Calculated properties

* monoclinic Ag3In4Sn (Pm, No. 6), +2% uniaxial strain along [001]: PBEsol unit-cell edge length a 5.420 Å, b-axis lattice constant 4.482 Å, unit cell dimension c 7.383 Å, crystallographic density Dx 8.357 g/cc, nearest-neighbor distance averaged over all atoms 2.852 Å, shortest In–X distance (X in the first shell) 2.779 Å
* tetragonal ZrTl (P4/nmm, No. 129), on the lattice of ZrAg: r²SCAN+rVV10 average DOS within approximately ±0.2 eV of the Fermi level 1.102 states/eV per atom, average Fermi velocity 3.160 10⁵ m/s
* rhombohedral Ru2CoIrSi8 (R3m, No. 160), at 12 GPa: PBEsol unit-cell edge length a 3.704 Å, unit cell dimension c 40.92 Å, crystallographic density Dx 6.945 g/cc, nearest-neighbor distance averaged over all atoms 2.331 Å, shortest Co–X distance (X in the first shell) 2.204 Å, longest center-to-vertex distance in the Co coordination polyhedron 2.290 Å
* Li3Ag3H5Br (P3m1): SevenNet-l3i5 (machine-learned potential) (remark: doubtful: it relaxed to a cell whose proportions differ from the given one's by over 8%) ΔEf -0.1 eV/atom
* monoclinic SnSSe (P2/m, No. 10), +1% uniaxial strain along [001]: PBE+D3(BJ) longest center-to-vertex distance in the Se coordination polyhedron 2.716 Å, mean transverse normal strain -0.310 %
* CuPt-ordered Ga2PAs: r²SCAN+D3(BJ) cell volume per atom 21 A^3/atom
* NiMoO3F2 (Cmcm): PBE+U net spin moment 0.0 Bohr magnetons per atom
* HfSTe, 2D slab, +1% biaxial strain in its plane: HSE06 (remark: doubtful) ionisation energy 4.8 eV
* BaCaTi2O6 (P4/mmm), +3% biaxial strain in the (001) plane, other dimensions held: PBEsol (remark: doubtful) strain energy per atom 26.31 meV per atom
* GeSb2Te4, 2D slab: PBE (remark: doubtful) E_vac − E_CBM 4.9 eV
* hexagonal AgPtCu6 (P-6m2, No. 187): MACE-MPA-0 (machine-learned potential) (remark: without LO-TO splitting) ω_max(Γ) 216 cm^-1
* Ge5SiN8 (I-4): HSE06@PBE calculated band gap Eg 3.4 eV
* CaCO3 (Pnma): SCAN electron effective mass 1.30 m₀
* Na2MnCl4 (Pbam), spins alternating (010) planes: PBEsol+U maximum spin magnetic moment on a single atom 4.475 μ_B
* trigonal Ga2AlAs3 (P3m1, No. 156), +2.4% biaxial strain in the (0001) plane, other dimensions held: PBE strain energy per atom 12.10 meV per atom, mean in-plane normal stress in the tension-positive convention 3.373 GPa
* delafossite AgInO2 (R-3m, No. 166), +1% biaxial strain in the (0001) plane: PBEsol calculated direct gap Eg,dir 1.025 eV [lab value: unstrained AgInO2 (3-layer polytype, R-3m): smallest direct gap = 3.0 eV (powder, diffuse reflectance)]
* monoclinic Ti5Nb2N7 (C2/m, No. 12): r2SCAN cell volume per atom 10 A^3/atom
* PbO, 2D slab: LDA ionisation energy 5.0 eV
* tetragonal PbSnSTe (P4/mmm, No. 123): PBE cell volume per atom 31 A^3/atom
* rhombohedral GeBi2Te4 (R-3m, No. 166): PBE calculated band gap Eg 0.5 eV [lab value: band gap = 0.19 eV (trigonal)]
* tetragonal TaAl (P4/mmm, No. 123): PBEsol crystallographic density Dx 10.54 g/cc, nearest-neighbor distance averaged over all atoms 2.802 Å, unit-cell edge length a 2.802 Å, unit cell dimension c 4.175 Å, avg. NN distance at the Ta site (12 neighbors) 2.853 Å
* dhcp Al (P63/mmc), started as P63/mmc: LDA (remark: doubtful) average Fermi velocity 13.04 10⁵ m/s
* monoclinic In3Al2P3As2 (Cm, No. 8), -1.5% biaxial strain in the (001) plane: PBEsol longest center-to-vertex distance in the Al coordination polyhedron 2.446 Å, strain along the (001) plane normal 1.365 %
* trigonal CaMg2Sb2 (P-3m1, No. 164): PBE ΔEf -0.7 eV/atom
* rhombohedral Cd2SeTe (R-3m, No. 166): PET-OMat-S (machine-learned potential) cell volume per atom 26 A^3/atom
* trigonal CdHgZn2Se4 (P3m1, No. 156): r2SCAN direction-averaged hole mass mh (harmonic mean) 0.227 m₀
* tetragonal LaYAl2O6 (P4/mmm, No. 123): MACE-MPA-0 (machine-learned potential) lowest zone-center optical phonon frequency (negative if imaginary) -165.8 cm^-1
* HfZr4O10 (I4/m), +1.5% biaxial strain in the (001) plane: PBEsol direction-averaged hole mass mh (harmonic mean) 0.694 m₀, strain energy per atom 8.724 meV per atom, mean in-plane normal stress in the tension-positive convention 8.880 GPa
* orthorhombic Na2SiO3 (Cmc2_1, No. 36), -1% biaxial strain in the (010) plane: PBEsol longest center-to-vertex distance in the O coordination polyhedron 1.691 Å, strain along the (010) plane normal 0.825 %
* hexagonal WMo3S8 (P-6m2, No. 187), +2% biaxial strain in the (0001) plane, other dimensions held: PBE+D3(BJ) lowest zone-center optical phonon frequency (negative if imaginary) 20.39 cm^-1, average electronic part of the relative permittivity 12.66, direction-averaged n(0) 3.558
* thortveitite-type Sc2Si2O7, -1% biaxial strain in the (001) plane: PBEsol calculated direct gap Eg,dir 4.401 eV
* tetragonal NaBr2F (P4/mmm, No. 123), at 1 GPa: PBEsol0 calculated direct gap Eg,dir 2.425 eV